Q: What does DFT (r2SCAN) give for Sc<sub>2</sub>W<sub>2</sub>AlC<sub>2</sub>N (P6<sub>3</sub>/mmc, No. 194)?
A: The theoretical E<sub>g</sub> is 0.00 eV.

Task: estimate the r²SCANh result for CaY2H4O2 (Imm2).
Answer: theoretical E<sub>g</sub> 2.14 eV

Q: What does hybrid DFT (HSE06) give for Cs<sub>2</sub>NaTaO<sub>4</sub> (P2<sub>1</sub>/m, No. 11)?
A: The theoretical E<sub>g</sub> is 5.66 eV.

Q: What does hybrid DFT (HSE06) give for half-Heusler LiMgN?
A: The theoretical E<sub>g</sub> is 3.54 eV.
When LiMgN (alloy, Fm-3m) is measured, the band gap is 3.2 eV (photoacoustic spectroscopy).